Simulation summary

| crystal | symmetry | system | theory | remark | result | experiment |
|---|---|---|---|---|---|---|
| NbNaSeS | P-6m2 | - | DFT-LDA | - | formation energy -1.25 eV per atom | - |
| Mg3GaN | Pm-3m | - | PET-MAD-S 1.6 (machine-learned potential) | - | formation energy -0.49 eV per atom | - |
| InY2P3 | P-6m2 | - | PET-OMAD-S (machine-learned potential) | - | formation energy -0.94 eV per atom | - |
| ZnCd2Te3 | I-4m2 | - | PET-OMat-S+D3(BJ) (machine-learned potential) | - | volume 32.4 Å³ per atom | - |
| In5N2Sb3 | I-4m2 | +1.6% biaxial strain in the (001) plane | optB88-vdW | - | density of states within about 0.2 eV of the Fermi level 0.343 states/eV per atom | - |
| GaBN2 | R3m | - | LDA (VWN) | - | calculated band gap 2.85 eV | - |
| Bi2MnAlO6 | Amm2 | - | r2SCAN meta-GGA | doubtful | density of states within about 0.2 eV of the Fermi level 0.079 states/eV per atom; spin polarisation near the Fermi level 99.85 % | - |
| BaSr2Zr3O9 | P4/mmm | - | optB88-vdW | doubtful | hole mass (harmonic mean over directions) 1.296 m_e | - |
| FeInRb2F6 | Fm-3m | - | PBE+U | - | calculated gap between filled and empty bands at the mesh's k-points, which can be wider than the band gap (0 if under 0.1 eV) 1.94 eV | - |
| NbTa2HfC4 | P2/m | +3% shear strain between [010] and [001] | r2SCAN meta-GGA | doubtful: a label or description may not fit the structure that was computed | shortest distance from Hf to its first shell of neighbours 2.261 Å; longest distance from Hf to its first shell of neighbours 2.299 Å | - |
| rhombohedral tetraaluminium tricarbide | - | +1.5% biaxial strain in the (0001) plane | DFT (PBE) | without LO-TO splitting | highest zone-center phonon 848 cm⁻¹ | unstrained Al4C3 (R-3m): highest zone-centre phonon = 864.4 cm⁻¹ (powder, Raman) |
| Al3Ga2P3As2 | Cm | - | SevenNet-0 (machine-learned potential) | - | formation energy -0.52 eV per atom | - |
| ScHO2 | P21/m | - | PBE0 | - | calculated band gap 6.53 eV | - |
| Ni9Sn2Sb | I4/mmm | - | r2SCAN meta-GGA | doubtful: the average over energy may be far from the value at the Fermi level itself, and can even change the other way | density of states within about 0.4 eV of the Fermi level 0.778 states/eV per atom | - |
| Mg2GePBr3 | P4/mmm | on the lattice of Mg2SnPBr3 | DFT-LDA | - | mean distance to the nearest neighbour 2.750 Å; mean distance from the Ge site to its 6 nearest neighbours 2.769 Å | - |
| ordered Si0.25Ge0.75O2 | Immm | +3% biaxial strain in the (001) plane | rigid-ion Morse (force field) | - | energy relative to the unstrained cell 31.44 meV/atom; mean in-plane stress, positive in tension 17.33 GPa | - |
| ZrSSe | - | sheet, +0.8% biaxial strain in its plane | GLLB-SC | - | calculated band gap 1.64 eV | - |
| CrInO3 | R3c | +2% biaxial strain in the (11-20) plane | DFT (PBE) | - | strain normal to the (11-20) plane -1.709 % | - |
| BaCaNb2O6 | P4/mmm | -2% biaxial strain in the (001) plane | DFT (PBEsol) | - | density of states within about 0.2 eV of the Fermi level 0.243 states/eV per atom; energy relative to the unstrained cell 13.78 meV/atom; mean in-plane stress, positive in tension -8.862 GPa | - |
| TaHfSe2Te2 | - | two-dimensional crystal, +4% uniaxial strain along a shortest lattice vector | WC | - | density of states within about 0.2 eV of the Fermi level 0.479 states/eV per atom | - |
| hexagonal ferrous selenide | P63/mmc | - | DFT (PBEsol) | - | formation energy -0.13 eV per atom | formation enthalpy = -75 kJ/mol (NiAs type, 298 K) |
| alpha-MnS | Fm-3m | - | rev-vdW-DF2 | not the ground state | magnetic moment 2.14 μB per atom | - |
| CdSnS2 | P-6m2 | - | rev-vdW-DF2 | - | hole mass (harmonic mean over directions) 0.868 m_e | - |
| cubic HfO2 | Fm-3m | - | AM05 | - | volume 10.5 Å³ per atom | volume = 11.15 Å³/atom (diffraction) |
| Li2SbAsO6 | R-3 | R-3 order with 100% unlike pairs | DFT (PBEsol) | - | electron effective mass 0.46 electron masses | - |
| CuAu-type In0.5Ga0.5P | - | - | DFT (PBE) | - | calculated band gap 0.75 eV | In0.5Ga0.5P (phase not stated): band gap = 1.83 eV (p-type) |
| spinel V3O4 | - | +2.4% biaxial strain in the (001) plane | DFT-LDA | - | magnetic moment 0.53 μB per atom | - |
| Hg2Zn3S4Se | R3m | - | DFT (PBEsol) | - | calculated band gap 0.47 eV | - |
| NbAlAs2I2 | - | two-dimensional crystal | HSE06@PBE | - | calculated band gap 1.16 eV | - |
| W3NbS7Se | Pm | +0.75% uniaxial strain along [010] | PBE+D3(BJ) | - | energy relative to the unstrained cell 0.627 meV/atom; uniaxial stress, positive in tension 1.552 GPa | - |
| GeSSe | - | two-dimensional crystal, -1.5% biaxial strain in its plane | DFT (PBE) | doubtful | ionization energy 5.84 eV | - |
| CoPtFeMn | P4mm | -3% uniaxial strain along [001] | DFT (PBEsol) | - | lattice constant a 2.872 Å; lattice constant c 6.098 Å; density 12.04 g/cm³; mean distance to the nearest neighbour 2.488 Å; shortest distance from Pt to its first shell of neighbours 2.634 Å; longest distance from Pt to its first shell of neighbours 3.103 Å | - |